When TiB (Pnma) is measured, a = 6.14, b = 3.06, c = 4.57 Å (polycrystal, Debye-Scherrer X-ray powder diffraction, on the paper's own axes). At the SCAN level, B27-titanium monoboride shows a lattice constant a of 6.095 Å, a lattice constant b of 3.042 Å and a lattice constant c of 4.548 Å.

According to BEEF-vdW, MgFe2O4 [Imma] has a lattice constant a of 5.964 Å, a lattice constant b of 6.019 Å and a lattice constant c of 8.414 Å.

When ErFeO3 (Pnma) is measured, a = 5.252, b = 5.576, c = 7.579 Å (orthorhombic distorted perovskite, Pbnm setting, diffraction, on the paper's own axes). According to r²SCAN+U, orthorhombic erbium orthoferrite has a lattice constant a of 5.573 Å, a lattice constant b of 7.587 Å and a lattice constant c of 5.229 Å.

In the lab, ZnGa2Se4 (I-4) shows a = 5.496, c = 10.99 Å (thiogallate). According to r²SCAN-L, defect chalcopyrite zinc gallium selenide has a lattice constant a of 5.577 Å and a lattice constant c of 10.964 Å.